hexagonal PtPb: theory against experiment

### Volume
| source | value | notes |
|---|---|---|
| PBE0 | 22.07 Å³/atom | calculated |
| optB88-vdW | 23.2 Å³/atom | calculated |
| DFT (LDA) | 21.35 Å³/atom | calculated |
| DFT (PBEsol) | 21.89 Å³/atom | calculated |
| OFR2 | 21.99 Å³/atom | calculated |
| r²SCAN0 | 21.63 Å³/atom | calculated |
| r²SCAN+rVV10 | 21.94 Å³/atom | calculated |
| hybrid DFT (HSE06) | 22.04 Å³/atom | calculated |
| rVV10 | 24.02 Å³/atom | calculated |
| PET-OMATPES (a learned potential that was trained on r²SCAN), at its own relaxed structure and not DFT's | 22.39 Å³/atom | calculated |
| MACE-MPA-0 (a learned potential that was trained on PBE), at its own relaxed structure and not DFT's | 23.05 Å³/atom | calculated |
| DFT (PBE) | 23.12 Å³/atom | calculated |
| DFT (r2SCAN) | 22.32 Å³/atom | calculated |
| optB86b-vdW | 22.53 Å³/atom | calculated |
| experiment | 21.49 Å³/atom | diffraction |

### Lattice constant a
| source | value | notes |
|---|---|---|
| AM05 | 4.3 Å | calculated |
| PBE0 | 4.307 Å | calculated |
| DFT (PBEsol) | 4.301 Å | calculated |
| RPBE | 4.434 Å | calculated |
| vdW-DF-cx | 4.311 Å | calculated |
| r²SCAN0 | 4.27 Å | calculated |
| HSE06+D3 | 4.212 Å | calculated |
| DFT (r2SCAN) | 4.324 Å | calculated |
| r²SCAN+D4 | 4.305 Å | calculated |
| hybrid DFT (HSE06) | 4.277 Å | calculated |
| DFT (PBE) | 4.387 Å | calculated |
| BLYP | 4.522 Å | calculated |
| HSEsol | 4.252 Å | calculated |
| DFT (LDA) | 4.257 Å | calculated |
| experiment | 4.26 Å | powder X-ray diffraction |
| experiment | 4.258 Å | anti-NiAs type, 298 K |
| experiment | 4.25 Å | NiAs type (B8) |

### Formation energy
| source | value | notes |
|---|---|---|
| HSEsol | -0.354 eV/atom | calculated |
| revPBE | -0.222 eV/atom | calculated |
| revTPSS | -0.126 eV/atom | calculated |
| r²SCAN+D3 | -0.287 eV/atom | calculated |
| PET-OMATPES (a learned potential that was trained on r²SCAN), at its own relaxed structure and not DFT's | -0.316 eV/atom | calculated |
| DFT (LDA) | -0.225 eV/atom | calculated |
| DFT (r2SCAN) | -0.306 eV/atom | calculated |
| RPA, on the r²SCAN structure | -0.27 eV/atom | calculated |
| hybrid DFT (HSE06) | -0.358 eV/atom | calculated |
| DFT (PBE) | -0.221 eV/atom | calculated |
| MACE-MPA-0 (a learned potential that was trained on PBE), at its own relaxed structure and not DFT's | -0.247 eV/atom | calculated |
| DFT (PBEsol) | -0.207 eV/atom | calculated |
| PET-MAD-S 1.6 (machine-learned potential) | -0.3 eV/atom | calculated |
| rVV10 | -0.211 eV/atom | calculated |
| experiment | -69 kJ/mol, or -0.36 eV per atom | formation enthalpy, give or take 0.034, by direct synthesis calorimetry |
| experiment | -69.39 kJ/mol, or -0.3596 eV/atom | formation enthalpy, high-temperature direct synthesis calorimetry |

### Lattice constant c
| source | value | notes |
|---|---|---|
| optB88-vdW | 5.567 Å | calculated |
| DFT (r2SCAN) | 5.522 Å | calculated |
| MS2 | 5.459 Å | calculated |
| BEEF-vdW | 5.616 Å | calculated |
| PBE0 | 5.495 Å | calculated |
| r²SCAN-L | 5.562 Å | calculated |
| revPBE | 5.583 Å | calculated |
| r²SCANh | 5.493 Å | calculated |
| hybrid DFT (HSE06) | 5.499 Å | calculated |
| DFT (PBEsol) | 5.47 Å | calculated |
| r²SCAN0 | 5.479 Å | calculated |
| DFT (PBE) | 5.554 Å | calculated |
| vdW-DF2 | 5.781 Å | calculated |
| DFT (LDA) | 5.44 Å | calculated |
| experiment | 5.47 Å | powder X-ray diffraction |
| experiment | 5.467 Å | anti-NiAs type, 298 K |
| experiment | 5.46 Å | NiAs type (B8) |